When the (010) face of RbGeF$_{2}$Cl (space group P2$_{1}$/m) (12.0 Å thick film) is calculated with HSE06, the VBM depth below vacuum is 6.6 eV.

When a neutral missing Sr atom (VSr) in Al$_{2}$SrSe$_{2}$Te$_{2}$ (space group Cccm) (simulation box of 28 atoms) is calculated with r2SCAN, the average nearest-neighbor outward relaxation at the defect site is -0.045 Å and the greatest distance moved by any host atom is 0.115 Å.

We ran optB88-vdW on the (010) face of Ag$_{3}$Au$_{3}$Mg$_{2}$ (space group Immm) (9.6 Å thick film) and found that its work function φ is 4.6 eV.

When the (100) face of Ga$_{2}$Zr$_{2}$Hf (space group P4/mbm) (10.8 Å thick film) is calculated with r²SCAN+rVV10, the specific surface energy is 2.4 J/m².

We ran PBEsol on the (10-10) face of NiPd$_{5}$ (space group R32) (4.0 Å thick film) and found that its work function φ is 4.7 eV.

As measured, NiWO4 (P2/c) has an ordered moment of 2.25 μB (single crystal, for Ni, single-crystal neutron diffraction). When nickel tungsten oxide (space group P2/c) is calculated with r2SCAN (remark: not the ground state), the maximum atom-resolved spin moment is 1.677 Bohr magnetons.

We ran PBEsol+D3(BJ) on Al-site Sn (SnAl) (next to 4 As) in AlIn$_{2}$PAs$_{2}$ (space group P1) (1 out of 4) and found that its computed energy of the lowest unoccupied state relative to the highest occupied state is 0.000 eV.

We ran PBEsol on the (10-11) face of hexagonal yttrium disilicide (7.8 Å thick film) (remark: doubtful) and found that its DOS within ~0.2 eV of E$_{F}$ is 0.344 states/eV per atom.